Computed values

## Sc6Zn6SnPb2 (space group C2/m)
r2SCAN results
lattice constant a: 7.975 Å
lattice constant b: 13.64 Å
lattice constant c: 5.449 Å
density: 6.729 g/cm³
mean distance to the nearest neighbour: 2.685 Å
β of the conventional cell: 95.57 °

## InAlCl6 (space group C2), +1% uniaxial strain along [100]
HSE06+D3 results
lattice constant a: 6.288 Å
lattice constant b: 10.73 Å
lattice constant c: 6.397 Å
density: 2.885 g/cm³
mean distance to the nearest neighbour: 2.354 Å
shortest distance from Al to its first shell of neighbours: 2.328 Å

## CuBSSe (space group Cc), at 8 GPa
HSE06 results
lattice constant a: 7.175 Å
lattice constant b: 7.172 Å
lattice constant c: 5.690 Å
density: 5.308 g/cm³
mean distance to the nearest neighbour: 2.016 Å
shortest distance from Se to its first shell of neighbours: 2.036 Å

## oxygen (space group C2/m), at 1.5 GPa
r2SCAN+D3(BJ) results
lattice constant a: 8.039 Å
lattice constant b: 5.790 Å
lattice constant c: 3.999 Å
density: 2.515 g/cm³
mean distance to the nearest neighbour: 1.221 Å
shortest distance from O to its first shell of neighbours: 1.220 Å
expt.: O2 (solid, Pm-3n) at ambient pressure: density 1.3587 g/cm³ (54.361 K, solid at triple point)

## ZnSiP2 (space group Pna21), -1.5% uniaxial strain along [100]
HSE06 results
lattice constant a: 6.370 Å
lattice constant b: 7.634 Å
lattice constant c: 6.219 Å
density: 3.413 g/cm³
mean distance to the nearest neighbour: 2.265 Å
shortest distance from Si to its first shell of neighbours: 2.231 Å
expt.: unstrained ZnSiP2 (I-42d): density 3.39 g/cm³ (X-ray)

## C9H8ClNO3 (space group P-1)
HSE06+D3 results
lattice constant a: 6.655 Å
lattice constant b: 7.422 Å
lattice constant c: 10.91 Å
density: 1.506 g/cm³
mean distance to the nearest neighbour: 1.164 Å
shortest distance from N to its first shell of neighbours: 1.271 Å
expt.: a = 6.796, b = 7.386, c = 10.817 Å (single crystal, 120 K, single-crystal X-ray diffraction, on the paper's own axes)

## In2ZrF6 (space group P-31m), at 3 GPa
r2SCAN+rVV10 results
lattice constant a: 6.588 Å
lattice constant c: 4.041 Å
density: 4.755 g/cm³
mean distance to the nearest neighbour: 2.164 Å
mean distance from the F site to its first shell of neighbours: 2.022 Å

## KScRu2O6 (space group P4/mmm), at 12 GPa
r2SCAN results
lattice constant a: 3.855 Å
lattice constant c: 7.341 Å
density: 5.817 g/cm³
mean distance to the nearest neighbour: 2.032 Å
shortest distance from K to its first shell of neighbours: 2.726 Å
longest distance from K to its first shell of neighbours: 2.912 Å